Crystal, Space group, Case, Method, Remark, Result, experiment
CsH2P, Cm, -, PET-MAD-S 1.6+D3(BJ) (machine-learned potential), -, softest optical mode frequency at q = 0 (negative if unstable) 79.67 cm^-1, -
FeOCl-type ClHfN, -, -, r2SCAN+D3(BJ), -, calculated minimum direct band gap 2.582 eV, "ClHfN (R-3m): smallest direct gap = 4.0 eV (powder, optical spectroscopy)"
Al6Mn3Nb2V, Imm2, -, DFT (r2SCAN), -, highest zone-center phonon frequency of the computed cell 426.4 cm^-1; mixing energy relative to VMnAl2 and NbMnAl2 in the F-43m structure 1.891 meV per atom, -
AgGeTi6, P-6m2, -, HISS, "doubtful: the average over energy may be far from the value at the Fermi level itself, and can even change the other way", N(E) within ~0.2 eV of EF 0.637 states/eV per atom, -
BaCuIrNi, R3m, -0.8% equibiaxial strain in (0001), DFT-LDA, -, N(E) within ~0.2 eV of EF 0.688 states/eV per atom; strain energy per atom 2.703 meV per atom; mean in-plane normal stress in the tension-positive convention -2.770 GPa, -
In5P4Sb, I-4, -, PBEsol+D3(BJ), -, reciprocal of the direction-averaged inverse hole effective mass 0.101 m_e, -
Cd5HgSe8Zn2, P3m1, -, Stillinger-Weber (force field), -, C44 24.02 GPa; ν (Hill average) 0.284; longitudinal sound speed in the polycrystalline material 3.969 km/s; aggregate shear-wave velocity VS 2.179 km/s; Debye temperature ΘD from the average sound velocity 242.9 K, -
NaN3, R-3m, started as R3m, DFT (PBEsol), -, formation energy -0.18 eV per atom, formation enthalpy = 21.7 kJ/mol (298.15 K)